First-principles data

- TaZrN₂ (P3m1, trigonal): PBE average volume per atom 14.3 A^3/atom
- PtPb4 (P4/nbm): EAM (force field) (remark: doubtful: it relaxed to a cell whose proportions differ from the given one's by over 8%) average volume per atom 29.1 A^3/atom [experiment: volume 26.55 Å³/atom (diffraction)]
- Sr₂TaSnO₆ (P4/mmm, tetragonal): MACE-MPA-0 (machine-learned potential) average volume per atom 13.9 A^3/atom
- rock-salt PbTe (Fm-3m), -2.4% uniaxial strain along [001]: CHGNet 0.3.0 (machine-learned potential) average volume per atom 35.4 A^3/atom [experiment: unstrained PbTe (Fm-3m): volume 33.61 Å³/atom (298 K, diffraction)]